Calculated properties

orthorhombic LaAlN2 (Pbca); HSE06; calculated smallest valence-to-conduction band separation at the same k-point: 3.11 eV; mass density: 5.42 g/cm³
orthorhombic GdTiNbO6 (Pna2_1); HSE06; calculated smallest valence-to-conduction band separation at the same k-point: 4.67 eV
orthorhombic Ba3PdO4 (Pnma); HSE06; calculated smallest valence-to-conduction band separation at the same k-point: 3.56 eV; calculated fundamental gap including spin–orbit effects: 3.51 eV
orthorhombic AlSbO4 (Cmmm); HSE06; calculated smallest valence-to-conduction band separation at the same k-point: 3.82 eV
monoclinic TlCu3S2 (P2_1/c); HSE06; calculated smallest valence-to-conduction band separation at the same k-point: 1.43 eV
Ba2MgB6O12 (R-3); HSE06; calculated smallest valence-to-conduction band separation at the same k-point: 7.41 eV; calculated fundamental gap including spin–orbit effects: 7.08 eV; mass density: 3.78 g/cm³; decomposition energy (negative if stable): 9 meV/atom; vs measured: optical gap = 6.97 eV (single crystal, UV transmission cut-off)
GaSiPN4 (Cc); HSE06; calculated smallest valence-to-conduction band separation at the same k-point: 5.79 eV
rhombohedral In2Se3 (R-3m); HSE06+D3; calculated smallest valence-to-conduction band separation at the same k-point: 0.94 eV; mass density: 6.42 g/cm³; decomposition energy (negative if stable): -21 meV/atom; vs measured: smallest direct gap = 1.16 eV (β, in the basal plane, 300 K, optical absorption); In2Se3 (hexagonal): density = 5.8 g/cm³ (298 K)
rhombohedral YbFe3NiSb12 (R-3); r2SCAN; calculated smallest valence-to-conduction band separation at the same k-point: 0.20 eV
orthorhombic ordered Mg0.5Zn0.5O (Pmc2_1); r2SCAN; calculated smallest valence-to-conduction band separation at the same k-point: 2.66 eV; vs measured: Mg0.5Zn0.5O (alloy, P63mc): band gap = 4.5 eV (film)
rhombohedral AlHS (R3m); HSE06+D3; calculated smallest valence-to-conduction band separation at the same k-point: 4.86 eV; mass density: 1.84 g/cm³; decomposition energy (negative if stable): 102 meV/atom
Li2CN2 (Pnnm); r2SCAN+rVV10; calculated smallest valence-to-conduction band separation at the same k-point: 5.20 eV
rhombohedral Pb3Bi2Te6 (R-3m); HSE06; calculated smallest valence-to-conduction band separation at the same k-point: 1.00 eV
orthorhombic CdInGaSnP4 (P222); HSE06; calculated smallest valence-to-conduction band separation at the same k-point: 1.11 eV
orthorhombic LaHfTaO6 (Pna2_1); r2SCANh; calculated smallest valence-to-conduction band separation at the same k-point: 5.52 eV; mass density: 8.23 g/cm³
InSbS3 (Pnma); HSE06; calculated smallest valence-to-conduction band separation at the same k-point: 2.40 eV
triclinic C12H9BNF5 (P1); r2SCAN+rVV10; calculated smallest valence-to-conduction band separation at the same k-point: 1.90 eV
orthorhombic KUS3 (Cmcm); HSE06; calculated smallest valence-to-conduction band separation at the same k-point: 2.05 eV; calculated fundamental gap including spin–orbit effects: 1.77 eV
triclinic WRe2Te4 (P-1); HSE06; calculated smallest valence-to-conduction band separation at the same k-point: 1.25 eV
monoclinic Sr3Eu3Mg2Si4O16 (P2/c); HSE06; calculated smallest valence-to-conduction band separation at the same k-point: 2.99 eV
triclinic Ti4O5N2 (P-1); HSE06; calculated smallest valence-to-conduction band separation at the same k-point: 2.83 eV
tetragonal SiS2 (P-4m2); HSE06; calculated smallest valence-to-conduction band separation at the same k-point: 3.07 eV
rhombohedral TlPbZrTaO6 (R3m); r2SCAN; calculated smallest valence-to-conduction band separation at the same k-point: 2.71 eV
Sr2Dy2CuAuTe3Se3 (P21/m); HSE06 (remark: 4f levels left out); calculated smallest valence-to-conduction band separation at the same k-point: 1.22 eV
monoclinic MgPa2O6 (C2/c); r2SCAN0; calculated smallest valence-to-conduction band separation at the same k-point: 5.98 eV; mass density: 8.74 g/cm³; decomposition energy (negative if stable): -20 meV/atom
monoclinic K2LiVO4 (C2/m); HSE06; calculated smallest valence-to-conduction band separation at the same k-point: 5.70 eV
cubic Ag4Hf3S8 (P4_332); HSE06; calculated smallest valence-to-conduction band separation at the same k-point: 2.29 eV
Be4TeO7 (P63mc); HSEsol; calculated smallest valence-to-conduction band separation at the same k-point: 4.88 eV; calculated fundamental gap including spin–orbit effects: 4.89 eV; mass density: 4.29 g/cm³; decomposition energy (negative if stable): -68 meV/atom; vs measured: Be4TeO7 (cubic, F-43m): density = 4.2 g/cm³ (powder, measured density)
trigonal YTiSbO6 (P312); HSE06; calculated smallest valence-to-conduction band separation at the same k-point: 4.79 eV; calculated fundamental gap including spin–orbit effects: 4.64 eV
monoclinic HfP2O7 (P2_1/c); HSEsol; calculated smallest valence-to-conduction band separation at the same k-point: 7.33 eV; calculated fundamental gap including spin–orbit effects: 7.27 eV; mass density: 4.13 g/cm³; decomposition energy (negative if stable): 22 meV/atom; vs measured: HfP2O7 (Pa-3): density = 4.278 g/cm³ (X-ray)
triclinic Sn7Te2Cl10 (P1); HSE06; calculated smallest valence-to-conduction band separation at the same k-point: 2.08 eV
tetragonal Cd2AuGaTe4 (I-42m); HSE06; calculated smallest valence-to-conduction band separation at the same k-point: 0.88 eV